Calculated properties

ordered Ta₂Se₀.₂₅S₀.₇₅ (#107) (under an applied pressure of 3 GPa) was studied in LDA (VWN), where its DOS near EF (about ±0.4 eV) equals 0.519 states/eV per atom.

Within GGA-PBEsol, CuMoF₆ (#143) (remark: doubtful) is found to have a DOS near EF (about ±0.4 eV) of 0.498 states/eV per atom, a spin polarization near the Fermi level of 93.47 %, a largest on-site spin moment of 1.726 μB and an energy difference ΔE with respect to the R3̄ ordered configuration of 87.39 meV/atom.

Within r²SCAN, antifluorite lithium selenide is found to have an isotropic shear modulus μ (Hill approximation) of 27.88 GPa, a modulus of elasticity (Hill average) of 66.00 GPa, an elastic modulus C11 of 69.26 GPa, an elastic modulus C12 of 17.55 GPa and an elastic modulus C44 of 29.32 GPa.

Within r²SCAN, ordered Ta₀.₄Nb₀.₆ (#139) is found to have a B0 of 186 GPa.

KScRu₂O₆ (#123) (under an applied pressure of 6 GPa) was studied in GGA-PBEsol, where its DOS near EF (about ±0.2 eV) equals 0.575 states/eV per atom.

SrMgAuSi2 (I-4m2) was studied in AM05, where its volume equals 20.0 A^3/atom.

Within PBEsol+DMFT, RhCo₇ (#225) is found to have a max. long-lived d moment (PM state) of 0.754 μB, a maximum equal-time d-shell moment of 1.615 μB and a quasiparticle mass enhancement 1/Z of 2.077.

AgCd2AlTe4 (I-42m) was studied in r²SCAN, where its volume equals 32.8 A^3/atom.

Within MS1, CaTiN₂ (#122) is found to have a volume of 14.6 A^3/atom. When CaTiN2 (Pmmn) is measured, the volume is 13.41 Å³/atom (293 K, diffraction).

Ta₂MoS₂Se₄ (#156) was studied in LDA, where its DOS near EF (about ±0.2 eV) equals 0.553 states/eV per atom.

Cd₇S₂Se₂Te₃ (#160) was studied in GGA-PBEsol, where its formation enthalpy equals -0.46 eV per atom.

Within HSE, Mo3Mg (Pm-3n) is found to have an isotropic Poisson ratio (VRH) of 0.354, a vL (polycrystal) of 6.006 km/s, a transverse wave speed cT in a polycrystalline solid of 2.856 km/s and a ΘD (elastic) of 383.2 K.